Computed values

Task: estimate the MACE-MPA-0 (machine-learned potential) result for ordered Cd0.4Hg0.4Zn0.2Te (#160) (under biaxial strain of +0.75% in the (0001) plane).
Answer: atomic volume 35.9 A^3/atom

Task: estimate the GGA-PBE result for BaMg4Si3 (P4/mmm).
Answer: B0 52 GPa

Task: estimate the GGA-PBE result for ordered MgSe0.5S0.5 (#123).
Answer: formation energy per atom -1.32 eV atom⁻¹

Task: estimate the GGA-PBEsol result for AgFeF4 (#65) ([100] axis strained by -1.5%, remaining dimensions unchanged).
Answer: average distance from each atom to its closest neighbor 1.998 Å, minimum first-shell distance around Fe 1.880 Å and maximum distance from Fe to its first-shell neighbors 2.013 Å

Task: estimate the GGA-PBE result for Zr4S5Se3 (Pm).
Answer: hole conductivity effective mass (directional harmonic mean) 0.383 m₀

Task: estimate the GGA-PBEsol result for Fe2Co3Ni3 (P4mm) (+3% biaxial strain in the (110) plane).
Answer: D(E) averaged from about 0.2 eV below to about 0.2 eV above EF 0.867 states/eV per atom, near-EF spin polarization -61.58 %, maximum local spin moment 2.732 μB, E_strained − E_unstrained 23.76 meV/atom and mean in-plane stress (negative in compression) 11.69 GPa

Task: estimate the GGA-PBEsol result for HgZnSe2 (P3m1).
Answer: atomic volume 25.5 A^3/atom

Task: estimate the PET-MAD-S 1.6+D3(BJ) (machine-learned potential) result for ordered Ga0.5Al0.5As (#8) (Cm-type ordering).
Answer: energy relative to the P1 ordering -1.148 meV/atom

Q: What does GGA-PBEsol give for ordered AlP0.5Sb0.5 (#160) (at 2 GPa)?
A: The elastic modulus C33 is 141.3 GPa and the elastic modulus C44 is 30.13 GPa.

Task: estimate the LDA result for ordered ScIn0.5Al0.5O3 (#187) (at 16 GPa).
Answer: me* 0.63 m₀

Q: What does r²SCAN give for YNbCS (R3m) (at 1.5 GPa)?
A: The a is 3.446 Å, the c lattice constant is 18.39 Å, the ρ_calc is 5.951 g/cm^3, the average distance from each atom to its closest neighbor is 2.384 Å, the minimum first-shell distance around S is 2.610 Å and the maximum distance from S to its first-shell neighbors is 2.814 Å.

Q: What does GGA-PBEsol give for delafossite CuYO2 (R-3m)?
A: The calculated direct band gap is 2.678 eV.

Task: estimate the r²SCAN result for Pb3Hg2ZnTe6 (#156).
Answer: calculated electronic band gap 0.47 eV

Q: What does GGA-PBEsol give for MoVS4 (#187)?
A: The D(E) averaged from about 0.2 eV below to about 0.2 eV above EF is 0.327 states/eV per atom, the near-EF spin polarization is -34.56 % and the maximum local spin moment is 0.599 μB.

Q: What does GGA-PBE give for TaSbO5 (#38)?
A: The ρ_calc is 6.421 g/cm^3, the average distance from each atom to its closest neighbor is 1.943 Å, the a is 3.867 Å, the cell parameter along the b axis is 3.893 Å, the c lattice constant is 13.15 Å and the average of the 6 shortest interatomic distances from the Sb site is 1.999 Å.

Task: estimate the Tersoff (force field) result for Ge2Si (#12).
Answer: atomic volume 21.7 A^3/atom

Task: estimate the SevenNet-l3i5 (machine-learned potential) result for LaInSb (#109) (at 2 GPa).
Answer: atomic volume 30.1 A^3/atom

Task: estimate the GGA-PBE result for InAlS3 (#194) (remark: doubtful).
Answer: hole conductivity effective mass (directional harmonic mean) 0.750 m₀

Task: estimate the GGA-PBE result for beta-Y2Si2O7 (C2/m) (+1.12% shear strain between [010] and [100]).
Answer: hole conductivity effective mass (directional harmonic mean) 2.681 m₀, E_strained − E_unstrained 0.267 meV/atom and τ_shear 0.572 GPa

Q: What does GGA-PBEsol give for InGa2P3 (#119)?
A: The atomic volume is 21.8 A^3/atom.

Task: estimate the GGA-PBEsol result for Sr2FeO3Cl (P4/nmm) (-1.5% uniaxial strain along [110]).
Answer: maximum local spin moment 3.457 μB, E_strained − E_unstrained 1.952 meV/atom and applied uniaxial stress (σ > 0 for tension) -2.383 GPa
Measurements on unstrained Sr2FeO3Cl (P4/nmm) find an ordered moment of 3.929 μB (for Fe, 4 K, neutron powder diffraction).

Task: estimate the SevenNet-0 (machine-learned potential) result for InN (remark: without LO-TO splitting).
Answer: highest phonon wavenumber at q = 0 (without LO–TO splitting) 532 cm^-1
Experimentally, InN (F-43m) has a highest zone-centre phonon of 457 cm⁻¹ (film, Raman scattering).

Task: estimate the r²SCAN result for YPt2CdP (P4/nmm) (on the lattice of YPt2InP).
Answer: D(E) averaged from about 0.2 eV below to about 0.2 eV above EF 0.450 states/eV per atom

Task: estimate the SevenNet-0 (machine-learned potential) result for NaCrSe2 (#166).
Answer: formation energy per atom -0.84 eV atom⁻¹